{"compound": "MnAs", "space_group": "F-43m", "experimental value": "MnAs (P63/mmc): bulk modulus = 28.8 GPa (single crystal, Reuss value from compliances measured by Dörfler and Bärner)", "method": "r2SCAN", "incompressibility [GPa]": 61}
{"compound": "Rh2SiSe5", "space_group": "No. 8", "method": "r2SCAN+rVV10", "calculated density [g/cc]": 6.35, "energy above the convex hull of competing phases [meV atom⁻¹]": 90, "atomization energy per atom [eV/atom]": 4.20}